Simulation summary

Q: What does PBE+D3(BJ) give for a neutral Cl vacancy (2-fold site) in HfCl4 [P-1] (30-atom cell)?
A: The net spin magnetisation per cell is 1.002 μ_B and the maximum spin magnetic moment on a single atom is 0.299 μ_B.

Q: What does DFT (r2SCAN) give for hexagonal Ni6PSn2 [P-62m] (remark: doubtful: it includes the strain energy of another functional's geometry)?
A: The formation energy from the elements is -0.26 eV per atom.

Task: estimate the DFT (PBE) result for an O_N center (next to 4 Al) in orthorhombic InAl2N3 [Cmc21] (8.33% O).
Answer: unit-cell edge length a 3.258 Å, lattice constant b 17.27 Å, unit-cell edge length c 5.298 Å, doped-site bond distance d_avg, averaged over the 4 nearest neighbours 2.027 Å and relative change in volume per atom 1.285 %

Q: What does MACE-MPA-0+D3(BJ) (machine-learned potential) give for a neutral Pb vacancy (site 2 of 2) in Pb2HfZrO6 [R3m] (30-atom cell, from the pure elements)?
A: The defect formation enthalpy ΔH_f is 3.99 eV.

Task: estimate the DFT (PBE) result for Ti2GeSi3 [C2].
Answer: N(E) within ~0.2 eV of E_F 0.376 states/eV per atom

Task: estimate the hybrid DFT (HSE06) result for a P_Se (q = 0) center (3-fold site) in a sheet of AgP2BiSe6 (30-atom cell) (remark: doubtful).
Answer: net spin magnetisation per cell 1 μ_B

Q: What does DFT (PBEsol) give for orthorhombic ordered ZnSe0.6Te0.4 (100) [Imm2] (4.1 Å film)?
A: The specific surface energy is 0.30 J/m^2.

Task: estimate the DFT (PBE) result for tetragonal diplatinum silicide (101) (9.8 Å film).
Answer: N(E) within ~0.2 eV of E_F 0.311 states/eV per atom

Task: estimate the MACE-MPA-0 (machine-learned potential) result for a V_N (q = 0) center in trigonal Ti3CN2 [P-3m1] (24-atom cell, from the pure elements).
Answer: defect formation enthalpy ΔH_f 3.03 eV

Q: What does DFT (PBEsol) give for trigonal GaAlNAs [P3m1]?
A: The average volume per atom is 16.5 Å^3/atom.

Q: What does DFT (r2SCAN) give for β-gallium oxide (100) [C2/m] (17.9 Å film)?
A: The specific surface energy is 0.68 J/m^2.

Q: What does vdW-DF-cx give for an atomically thin sheet of rhombohedral NbSSe [R3m] (3 layers)?
A: The N(E) within ~0.2 eV of E_F is 0.912 states/eV per atom.

Q: What does DFT-LDA give for rhombohedral CaHfO2F2 (11-20) [R3m] (3.7 Å film)?
A: The specific surface energy is 0.76 J/m^2.

Q: What does DFT (PBEsol) give for a sheet of WS2 (under +1.2% of biaxial strain in its plane)?
A: The unit-cell edge length a is 3.183 Å and the geometric thickness (center to center of the outermost atoms) is 3.111 Å.

Task: estimate the PET-OMat-S (machine-learned potential) result for Sc3GaAl4N8 [R-3m].
Answer: VRH shear modulus G 144.6 GPa, E_Hill 356.8 GPa, elastic stiffness coefficient c11 450.5 GPa, elastic stiffness coefficient c12 128.8 GPa, elastic stiffness coefficient c13 88.23 GPa and elastic stiffness coefficient c33 497.7 GPa

Task: estimate the DFT (PBE) result for tetragonal ordered InP0.8As0.2 (100) [I-4m2] (6.4 Å film).
Answer: specific surface energy 0.59 J/m^2

Task: estimate the DFT (PBEsol) result for the (001) surface of Pb [Fm-3m] (9.8 Å film).
Answer: specific surface energy 0.39 J/m^2
Measurements on Pb (Fm-3m) find a mean surface energy of 0.56 J/m² (generally measured just below melting point).

Task: estimate the DFT (PBEsol) result for trigonal Pd3PtTe4 (10-10) [P-3m1] (3.6 Å film).
Answer: E_vac − E_F 4.66 eV

Q: What does DFT (PBE) give for an atomically thin sheet of Si4H?
A: The ionisation energy is 4.79 eV.

Task: estimate the DFT (r2SCAN) result for a (110) film of In (about 13 Å thick).
Answer: E_vac − E_F 3.89 eV

Q: What does DFT-LDA give for an atomically thin sheet of rhombohedral bismuth telluride [R-3m] (3 layers)?
A: The calculated E_g is 0.42 eV.
Experimentally, Bi2Te3 (R-3m) has a band gap of 0.5 eV (film, 1 layer, In situ ARPES).

Task: estimate the WC result for a Si_Al center in orthorhombic lead aluminate [Ama2] (1 in 12) (remark: doubtful: it includes the strain energy of another functional's geometry).
Answer: substitutional energy 1.63 eV

Q: What does PET-MAD-S 1.6 (machine-learned potential) give for the (11-20) surface of InNbSi2 [R3m] (3.4 Å film)?
A: The specific surface energy is 0.89 J/m^2.

Q: What does DFT (PBE) give for Pt2Mo-type VNi2 (remark: doubtful: it includes the strain energy of another functional's geometry)?
A: The formation energy from the elements is -0.23 eV per atom.